Computed values

At the RPBE+D3 level, the (110) surface of chalcopyrite CuGaTe2 (I-42d) (8.5 Å film) shows an ionization potential of 4.62 eV. According to r²SCAN, a sheet of NiPS3 (C2/m) (2 layers) (remark: not the ground state) has an ionization potential of 5.62 eV. Experiment gives NiPS3 (C2/m) an ionisation energy of 6.2 eV (UV photoelectron spectroscopy). According to PBEsol, the (1 0 0) face of orthorhombic GaAl$_{2}$P$_{2}$N (Imm2, orthorhombic) (film 9.0 angstroms in thickness) has an electron affinity of 4.39 eV. At the PBEsol level, a Ni dopant on an Ag site (NiAg) (site 1 of 2) in tetragonal LiAg$_{3}$ (I4/mmm, tetragonal) (doped with 6.67% nickel) shows a lattice constant a of 3.939 Å, a lattice constant c of 8.038 Å, a mean distance from the doped site to its 12 nearest neighbours of 2.754 Å and a change in volume per atom of -2.428 %. According to PET-OMat-S+D3(BJ) (machine-learned potential), rhombohedral Sb$_{2}$Se$_{2}$Te (R-3m, rhombohedral) has a formation energy of -0.20 eV per atom. According to WC, cubic ordered Zn$_{0.75}$Hg$_{0.25}$S (P-43m, cubic) (remark: doubtful: it includes the strain energy of another functional's geometry) has an energy of mixing from ZnS and HgS in the F-43m structure of 16.84 meV/atom. According to PBE, the (100) surface of Sr2Pb3 (P4/mbm) (8.4 Å film) has a mean distance to the nearest neighbour of 3.276 Å, a distance between the film's outermost nuclei of 6.775 Å and a shortest distance between two atoms of 3.106 Å. According to PBEsol, a neutral Sr vacancy (VSr) in cubic ordered Ba$_{0.75}$Sr$_{0.25}$S (Pm-3m, cubic) (periodic cell with 32 atoms) (remark: doubtful: the moment doesn't fit the electron count, so bands are partly filled on this k-mesh) has a net spin moment of the cell of 1.24 μB and a largest spin moment on one atom of 0.080 μB. According to revPBE+D3(BJ), the (001) surface of CdO (Fm-3m) (7.0 Å film) (remark: doubtful: it includes the strain energy of another functional's geometry) has a surface energy of 0.95 J/m². Experimentally, CdO (Fm-3m) has a mean surface energy of 0.5 J/m² (rough surface enthalpy from heat of dissolution of powder, heat of solution calorimetry). According to HSE06@PBE, a neutral Hf vacancy (VHf) (next to 4 N and 3 O) in monoclinic Hf$_{2}$N$_{2}$O (C2/m, monoclinic) (periodic cell with 30 atoms) (remark: doubtful) has a calculated widest gap near the Fermi level of 1.406 eV. At the LDA level, hexagonal YNi$_{4}$B (P6/mmm, hexagonal) shows a density of states within about 0.4 eV of the Fermi level of 0.549 states/eV per atom. According to PBEsol, cubic K$_{2}$MgZnF$_{6}$ (Fm-3m, cubic) has a formation energy of -2.92 eV per atom.